* SnGeSi6 (P-42m): rSCAN atomic volume 22.1 Å³ per atom
* InTe (Immm): DFT-LDA atomic volume 28.3 Å³ per atom; vs experiment: InTe (Fm-3m): volume 29.22 Å³/atom (diffraction)
* SiSn3O8 (C2/m): DFT-LDA atomic volume 10.7 Å³ per atom
* antiperovskite Cr$_3$GaN: MS0 atomic volume 11.0 Å³ per atom